DFT results

| crystal | symmetry | case | experiment | method | remark | result |
|---|---|---|---|---|---|---|
| NaLiO | F-43m | - | - | GW (G0W0@LDA) | - | theoretical band gap 5.22 eV |
| BiSb | R3m | - | - | vdW-DF-C09 | without LO-TO splitting | highest zone-center phonon 121 cm-1 |
| Fe5Co4Ni | P4/mmm | - | - | PBEsol | - | volume 11.0 Å³/atom |
| high quartz (SiO2) | - | under biaxial strain of -1% in the (0001) plane | - | PET-OMat-S (machine-learned potential) | - | energy relative to the unstrained cell 1.269 meV/atom; mean in-plane stress, positive in tension -1.444 GPa |
| Li2BiSbO6 | R3 | under biaxial strain of -1.6% in the (0001) plane | - | PET-OMAD-S (machine-learned potential) | - | volume 11.7 Å³/atom |
| CoAl | R-3m | - | - | PBEsol | doubtful: it includes the strain energy of another functional's geometry | energy relative to the P2/m structure 183.8 meV/atom |
| Rb2N2O3Se2S | Pm | under biaxial strain of -0.8% in the (001) plane | - | HSE06@PBE | - | theoretical smallest direct gap 2.106 eV |
| C7Si | P3m1 | - | - | HSE06@PBE | - | theoretical smallest direct gap 4.358 eV |
| In4Ga4S3Se5 | P3m1 | - | - | RPBE+D3 | - | electron effective mass 0.14 m_e |
| PdAu4Cu3Sn4 | C2/m | - | - | LDA | without LO-TO splitting | highest zone-center phonon 202 cm-1 |
| Cu2FeSnS4 | I-42m | - | - | LDA | - | magnetic moment 0.45 μB/atom |
| ordered Mg0.4Zn0.6O | R3m | under biaxial strain of -0.8% in the (0001) plane | - | PBE | - | strain normal to the (0001) plane 0.566 % |
| AgMnV2O6 | Cmcm | - | - | PBE+U | - | magnetic moment 0.60 μB/atom |
| NbSTe | F-43m | - | - | SevenNet-0 (machine-learned potential) | without LO-TO splitting | highest zone-center phonon 335 cm-1 |
| Ta3MoS6 | R3 | - | - | PBEsol | - | volume 17.2 Å³/atom |
| LuGaO3 | C2/m | - | - | PBEsol | doubtful | hole mass (harmonic mean over directions) 1.443 m_e |
| CaGd2NdSi8 | P-4m2 | - | - | PBE+U | - | lattice constant a 4.259 Å; lattice constant c 13.43 Å |
| VSe | Fm-3m | input structure in space group R-3m | - | PET-OMat-S (machine-learned potential) | not the ground state | energy relative to the rocksalt structure 0.15 meV/atom |
| osbornite (TiN) | - | -0.8% axial strain in the [111] direction | - | PBEsol | - | density of states within about 0.2 eV of the Fermi level 0.404 states/eV per atom; mean Fermi velocity 7.277 10⁵ m/s; energy relative to the unstrained cell 0.810 meV/atom; uniaxial stress, positive in tension -3.460 GPa |
| NaCuH2S2 | Pccm | under biaxial strain of -0.5% in the (010) plane | - | r2SCAN | - | volume 16.2 Å³/atom |
| Mg2SiGeO6 | R3 | +1.5% biaxial strain in the (0001) plane | - | LDA | without LO-TO splitting | highest zone-center phonon 729 cm-1 |
| Nb2RuIrO8 | Cmmm | -3% uniaxial strain along [010] | - | SevenNet-0 (machine-learned potential) | - | volume 11.4 Å³/atom |
| RhCuAl | Imma | at 12 GPa | - | PBEsol | - | volume 13.0 Å³/atom |
| MgSb2 | P2_1/m | - | - | PET-OMat-S (machine-learned potential) | - | volume 27.3 Å³/atom |
| Ni4AgCuSn2 | Pm | - | - | PET-OMat-S (machine-learned potential) | - | formation energy -0.04 eV/atom |
| cubic BAs | F-43m | - | refractive index 3.04 (at 908 nm, Fabry-Perot interference) | LDA | - | mean electronic relative permittivity 9.672; long-wavelength refractive index (mean over directions) 3.110; birefringence (extraordinary less ordinary index) 0.000 |
| IrPt3Si4 | Pm | - | - | LDA | doubtful: it includes the strain energy of another functional's geometry | formation energy -0.75 eV/atom |
| GaSb | I-4m2 | - | GaSb (zincblende, F-43m): band gap 0.73 eV (300 K) | LAK | - | theoretical band gap 0.00 eV |
| ordered In1.5Al0.5O3 | Cm | - | - | PBEsol | - | volume 12.7 Å³/atom |
| WV2CrN4 | P-3m1 | - | - | PBE | - | theoretical band gap 0.00 eV |
| MoO3 | - | 2D slab, strained +2% along both in-plane axes | - | PBEsol | - | energy relative to the unstrained cell 6.418 meV/atom; mean in-plane stress, positive in tension 2.915 N/m |
| löllingite-type RuAs2 | - | - | volume 16.61 Å³/atom (diffraction) | AM05 | - | volume 16.6 Å³/atom |